compound & space group & case & functional & remark & result & measured \\
\hline
Nb2MoReTe8 & P3m1 & - & MS0 & doubtful: it includes the strain energy of another functional's geometry & formation energy -0.24 eV/atom & - \\
Y3Sc3C2 & C2/m & C2/m atomic arrangement with 61% mixed pairs & SevenNet-l3i5 (machine-learned potential) & - & lowest optical phonon at the zone centre (negative if imaginary) 70.29 cm⁻¹ & - \\
Ta3Ni & Pm-3n & on the lattice of Ta3Pd & DFT (r2SCAN) & - & largest spin moment on one atom 0.000 μB; Poisson's ratio (Hill average) 0.273; longitudinal speed of sound in a polycrystal 4.446 km/s; transverse speed of sound in a polycrystal 2.484 km/s; elastic Debye temperature 318.8 K & - \\
Cr3GaN & Cmcm & in the unit cell of Ti3GaN & HSE12s & - & net magnetic moment 2.19 μB/atom & - \\
YPtSiGe & C2/m & - & SCAN+rVV10 & - & density of states within about 0.4 eV of the Fermi level 0.297 states/eV per atom & - \\
Ca2CdO2I2 & C2/m & - & hybrid DFT (HSE06) & - & computed smallest direct gap 4.043 eV; median energy of the optical transitions 7.423 eV & - \\
NaZn2AlSe4 & P1 & - & PET-OMAD-S (machine-learned potential) & - & formation energy -0.76 eV/atom & - \\
TeAsI & P3m1 & - & r2SCAN+D3(BJ) & doubtful & mean electron effective mass 0.88 m_e & - \\
CSe2 (carbon diselenide) & R-3c & - & TASK & - & hole mass (harmonic mean over directions) 2.195 m_e & - \\
Sr2Zn2InGa5 & C2 & - & r2SCAN+SOC & - & formation energy -0.44 eV/atom & - \\
PdNiSn & P-62m & - & MACE-MPA-0 (machine-learned potential) & - & lowest optical phonon at the zone centre (negative if imaginary) 68.09 cm⁻¹ & - \\
CS2 (carbon bisulfide) & Pa-3 & +1.6% biaxial (001) strain at constant perpendicular cell length & rev-vdW-DF2 & - & energy relative to the unstrained cell 0.281 meV/atom; mean in-plane stress, positive in tension 0.220 GPa & - \\
alpha-tungsten(VI) chloride & - & - & DD-RSH-CAM & - & computed band gap 3.74 eV & - \\
ScSb (scandium monoantimonide) & P6_3/mmc & wurtzite starting geometry & DFT-PBEsol & - & bulk modulus 53 GPa & ScSb (Fm-3m): bulk modulus 58 GPa (powder, synchrotron X-ray diffraction under pressure) \\
MoPtGa & Cmmm & in the unit cell of MoPtAl & DFT (r2SCAN) & - & density of states within about 0.2 eV of the Fermi level 0.486 states/eV per atom & - \\
BaBi2 & Fd-3m & - & DFT (r2SCAN) & - & formation energy -0.65 eV/atom & - \\
Fe6AlGaSi4 & P6/mmm & - & hybrid DFT (HSE06) & - & density of states within about 0.4 eV of the Fermi level 0.243 states/eV per atom; spin polarisation near the Fermi level -24.26 %; largest spin moment on one atom 2.502 μB & - \\
K2TaNbO6 & Fm-3m & - & DFT (LDA) & - & computed smallest direct gap 1.823 eV & - \\
CsTlNaYCl6 & F-43m & - & DFT-PBEsol & - & mean electronic relative permittivity 3.153; long-wavelength refractive index (mean over directions) 1.776; birefringence (extraordinary less ordinary index) 0.000 & - \\
LiGeBiTe3 & P3m1 & - & MACE-MPA-0 (machine-learned potential) & - & bulk modulus 27 GPa & - \\
Sr3Bi2Se6 & R-3m & +2.4% uniaxial strain parallel to [1-100] & MACE-MPA-0+D3(BJ) (machine-learned potential) & - & energy relative to the unstrained cell 3.014 meV/atom; uniaxial stress, positive in tension 1.395 GPa & - \\
half-Heusler TiPtGe & F-43m & +1.5% uniaxial strain parallel to [110] & DFT (r2SCAN) & - & volume 17.6 Å³/atom & - \\
NaNbO3 (sodium metaniobate) & P4mm & strained +3.6% in shear between [001] and [110] & RS-DDH & - & computed band gap 3.69 eV & unstrained NaNbO3 (Pbcm): band gap 3.4 eV (approximate typical value) \\
ZrRu5Si4 & P4/mmm & - & hybrid DFT (HSE06) & - & formation energy -0.80 eV/atom & - \\